Computed values

CsCdAs (P4/nmm), (100) surface, 11.5 Å film | DFT (PBEsol) | computed lowest direct band-gap energy E$_{dir}$: 0.351 eV
MgHg$_{2}$SeTe$_{2}$ (No. 8) | HSE06 hybrid DFT | computed lowest direct band-gap energy E$_{dir}$: 0.811 eV
InGaSSe (No. 156), nanosheet, 1 monolayer | PBEsol+D3(BJ) | computed lowest direct band-gap energy E$_{dir}$: 1.454 eV
(11$\bar{2}$0) Cd$_{2}$ZnSSe$_{2}$ surface (No. 156), 6.2 Å thin film | r2SCAN+D4 | computed lowest direct band-gap energy E$_{dir}$: 2.129 eV
(0 1 0) Ge$_{3}$Se$_{2}$Te surface (No. 11), 8.1 Å thin film | HSE06 hybrid DFT | computed lowest direct band-gap energy E$_{dir}$: 1.204 eV
AgCd2GaS4 (I-42m), (100) surface, 8.6 Å film | HSE12 | computed lowest direct band-gap energy E$_{dir}$: 2.808 eV [lab value: bulk AgCd2GaS4 (Pmn21): band gap = 2.28 eV (single crystal, 297 K, optical absorption edge)]
RbSbTe$_{2}$ (No. 160) | GW (G₀W₀@PBEsol) | computed lowest direct band-gap energy E$_{dir}$: 1.648 eV
(0 1 0) InAlPAs surface (No. 8), 10.2 Å thin film | HSE06 hybrid DFT | computed lowest direct band-gap energy E$_{dir}$: 1.961 eV
(0 1 0) PbCd$_{2}$ZnSe$_{4}$ surface (No. 8), 10.6 Å thin film | HSEsol | computed lowest direct band-gap energy E$_{dir}$: 1.753 eV
CdSnS2 (P63mc), (11-20) surface, 9.9 Å film | HISS | computed lowest direct band-gap energy E$_{dir}$: 2.382 eV
(0 1 0) RaCoN$_{3}$ surface (No. 12), 4.5 Å thin film | HISS | computed lowest direct band-gap energy E$_{dir}$: 1.208 eV
SnGeSSe$_{3}$ (No. 11) | HSE06+D3 | computed lowest direct band-gap energy E$_{dir}$: 1.049 eV
(1 0 0) Ag$_{2}$AlBO$_{4}$ surface (No. 82), 4.8 Å thin film | HSE12s | computed lowest direct band-gap energy E$_{dir}$: 3.671 eV
GeSiN$_{2}$O (No. 9) | HSE06 hybrid DFT | computed lowest direct band-gap energy E$_{dir}$: 5.594 eV
SnO2 (Fd-3m), (001) surface, 11.2 Å film | r2SCAN meta-GGA | computed lowest direct band-gap energy E$_{dir}$: 1.596 eV [lab value: SnO2 (P42/mnm): band gap = 3.5 eV (n-type electrode)]
(1 0 0) Al$_{5}$P$_{3}$Sb$_{2}$ surface (No. 44), 4.1 Å thin film | HISS | computed lowest direct band-gap energy E$_{dir}$: 2.909 eV
(0 1 0) SrCaO$_{4}$ surface (No. 12), 4.7 Å thin film | r2SCAN meta-GGA | computed lowest direct band-gap energy E$_{dir}$: 3.086 eV
TlHClBr (No. 8) | HISS | computed lowest direct band-gap energy E$_{dir}$: 5.011 eV
GaAlN$_{2}$, (010)-cut slab, thickness ≈ 8 Å | HSEsol | computed lowest direct band-gap energy E$_{dir}$: 3.008 eV
GaTaO4 (C2/m), (100) surface, 18.0 Å film | HSE06 hybrid DFT | computed lowest direct band-gap energy E$_{dir}$: 3.492 eV
Cs$_{2}$ThCl$_{6}$ (No. 225) | r2SCAN+rVV10 | computed lowest direct band-gap energy E$_{dir}$: 5.320 eV
SrCa2Te3 (P-3m1), (10-10) surface, 11.8 Å film | HSE12s+SOC | computed lowest direct band-gap energy E$_{dir}$: 1.068 eV
BaMoO4 (P21/m) | r2SCAN meta-GGA | computed lowest direct band-gap energy E$_{dir}$: 4.533 eV [lab value: BaMoO4 (scheelite, I41/a): optical gap = 4.3 eV (powder, solid-state synthesis at 900 C, crystallite size 154 nm, UV-Vis absorption)]
MgGeO$_{3}$, (110)-cut slab, thickness ≈ 8 Å | HISS | computed lowest direct band-gap energy E$_{dir}$: 4.604 eV
16H polytype of CdI$_{2}$ (No. 186) | HSE12s | computed lowest direct band-gap energy E$_{dir}$: 3.463 eV [lab value: CdI2 (4-layer polytype, P-3m1): smallest direct gap = 3.6 eV (film, 150 nm, 295 K, optical absorption)]
Ag2Al2SSe3 (C2) | HSE06 hybrid DFT | computed lowest direct band-gap energy E$_{dir}$: 2.511 eV
(11$\bar{2}$0) Ga$_{2}$Al$_{2}$NP$_{3}$ surface (No. 160), 5.5 Å thin film | DFT-LDA | computed lowest direct band-gap energy E$_{dir}$: 0.665 eV
Rb$_{2}$AgRhCl$_{6}$ (No. 164) | DFT-LDA | computed lowest direct band-gap energy E$_{dir}$: 1.323 eV
(1 1 0) Cs$_{2}$LuAgF$_{6}$ surface (No. 225), 12.9 Å thin film | r2SCAN meta-GGA | computed lowest direct band-gap energy E$_{dir}$: 3.047 eV
(11$\bar{2}$0) Cs$_{2}$K$_{2}$CdP$_{2}$ surface (No. 166), 5.8 Å thin film | HSE06 hybrid DFT | computed lowest direct band-gap energy E$_{dir}$: 1.022 eV
RbK₅As₂ (P3m1, #156) | GW (G₀W₀@r2SCAN) | computed lowest direct band-gap energy E$_{dir}$: 0.771 eV
(1 0 0) Cu$_{2}$InAlS$_{4}$ surface (No. 121), 13.5 Å thin film | HSE06 hybrid DFT | computed lowest direct band-gap energy E$_{dir}$: 1.784 eV